hafnium cobalt silicide (HfCo2Si2) (space group I4/mmm) by r²SCAN → phonon-limited resistivity at 300 K along the best direction 7.59 μΩ cm, ratio of the highest to the lowest resistivity by direction 2.41, phonon-limited resistivity at 77 K by Ziman's formula in r2SCAN 1.72 μΩ cm, rise of the phonon-limited resistivity with temperature at 300 K in r2SCAN 0.387 % per K, Drude lifetime of the electrons at 300 K in r2SCAN 19.1 fs, plasma energy in r2SCAN 4.53 eV
barium rhodium phosphide (BaRh2P2) (space group I4/mmm) by r2SCAN+rVV10 → energy of formation -1.10 eV per atom
Na2Zn3As2Te (space group P6_3mc) by r²SCAN → net moment 0.00 μB per atom
Zr5Ir3S (space group P63/mcm) by a learned potential, at 300 K with vibrations, on a structure that the potential relaxed and DFT didn't → volume at 300 K with vibrations by a learned potential 18.27 Å³ per atom
RbCaF3 (space group Pm-3m) by r²SCAN → electronic permittivity 2.08, lowest optical vibration 65 cm⁻¹, top vibration frequency 501 cm⁻¹
intermetallic ScAuAl (space group Pnma) by r²SCAN → net moment 0.00 μB per atom
molybdenum dihydride (space group Fm-3m) by linear response in PBEsol → electron-phonon coupling λ 0.86
Li3NbOCl5 (space group P2/m) by r2SCAN+rVV10 → net moment 0.00 μB per atom
hafnium rhenium beryllium boride (HfReBeB) (space group Amm2) by r²SCAN → resistivity at 300 K 28.3 μΩ cm
mercury indium selenide (space group I-4) by HSE06 → computed least direct gap 1.49 eV, density 5.97 g/cm³, energy above competing phases -28 meV/atom [observed: band gap = 1.45 eV, density = 6.3 g/cm³ (defect chalcopyrite)]
Ba2SrSi6 (space group P-3m1) by PBEsol with the coupling to phonons → Sommerfeld coefficient γ 9.00 mJ/(mol K²)
cesium copper magnesium sulfide (CsCuMgS2) (space group I-4m2) by HSE06 → computed least direct gap 3.23 eV
intermetallic Tb2HgTl3 (space group Cmmm) by r²SCAN → energy of formation -0.41 eV per atom
silica (space group I-42d) by r2SCAN+rVV10 (remark: without LO-TO splitting) → top optical phonon 1115 cm⁻¹ [observed: SiO2 (rutile (stishovite), P42/mnm): highest zone-centre phonon = 967 cm⁻¹ (Raman scattering)]
β-niobium oxynitride, temperature: 300, grain: 20 by Boltzmann equation in PET-MAD, on a structure that the potential relaxed and DFT didn't → mean lattice thermal conductivity at 300 K by the Boltzmann equation in a learned potential 19.20 W/(m K), lattice thermal conductivity in its best direction at 300 K by the Boltzmann equation in a learned potential 20.72 W/(m K), lattice thermal conductivity in its worst direction at 300 K by the Boltzmann equation in a learned potential 17.48 W/(m K), ratio of the best direction's lattice thermal conductivity to the worst's at 300 K by the Boltzmann equation in a learned potential 1.19, mean lattice thermal conductivity with one isotope of each element at 300 K by the Boltzmann equation in a learned potential 19.21 W/(m K), mean width of the phonons, as a share of their frequency, at 300 K by the Boltzmann equation in a learned potential 1.0 %
calcium lead fluoride (CaPb2F6) (space group Immm) by r²SCAN → energy of formation -3.10 eV per atom
strontium mononitride (space group C2/m) by rev-vdW-DF2 → largest atomic moment 0.13 μB, magnetisation 0.06 T, size of the spin polarisation at Fermi level 9 %, lead of parallel spins over the best other order 8 meV per magnetic atom
cesium scandium hafnium sulfide (Cs3Sc3Hf2S10) (space group Cm) by r2SCAN+rVV10 → lowest optical vibration at Γ 40 cm⁻¹, highest vibration at Γ, with the longitudinal shift 369 cm⁻¹
Pd3P2S8 (space group P-3m1) by HSE06 → computed band gap 2.60 eV [observed: band gap = 2.12 eV]
intermetallic AcNiSn3 (space group Cmmm) by r²SCAN → density 8.33 g/cm³, energy above competing phases -16 meV/atom, cohesive energy 4.14 eV/atom, states at Fermi level 0.31 per eV per atom
intermetallic RbK2Bi (space group P6_3/mmc) by r2SCAN+rVV10 → net moment 0.00 μB per atom
NH3OF4 (space group P1) by BSE on r2SCAN → linear dichroism of the O K edge 15.278 Mb, depth of the O K edge's first peak under the conduction band by the Bethe-Salpeter equation 7.5 eV
cesium potassium scandium oxide (CsKSc2O4) (space group Pm) by HSE06 → computed band gap 4.62 eV
hafnium selenide (HfSe) (space group P6_3/mmc) by phonons alone in PBEsol, at 300 K → mean free path of electrons at 300 K 11.8 nm
SrZn2As2 (space group P-3m1) by r2SCAN+rVV10, averaged at 300 K → mean hole mass 0.33 mₑ
sodium zinc indium telluride (NaZnInTe3) (space group Cc) by r²SCAN → density 4.68 g/cm³, energy above competing phases 33 meV/atom, cohesive energy 2.62 eV/atom
Ca10V6O25 (space group P-6) by r²SCAN → density 3.13 g/cm³, energy above competing phases -11 meV/atom, cohesive energy 6.02 eV/atom
Ba2CdTeO6 (space group Fm-3m) by HSE06 → computed band gap 2.97 eV [observed: Ba2CdTeO6 (I4/m): band gap = 3.3 eV (powder, diffuse reflectance)]
BaPbBr2F2 (space group P4mm) by r2SCAN+rVV10 → computed band gap 3.75 eV
palladium titanium telluride (Pd2TiTe2) (space group P-3m1) by PBEsol → density 7.56 g/cm³, states at Fermi level 0.44 per eV per atom
intermetallic Ti2Ir2ZnSn2 (space group P-4m2) by HSE06 → computed band gap 0.52 eV
Tl-1201 (TlSr2CuO5) (space group P4/mmm) by r2SCAN+rVV10, from the optical spectrum → plasma energy of the free electrons 2.18 eV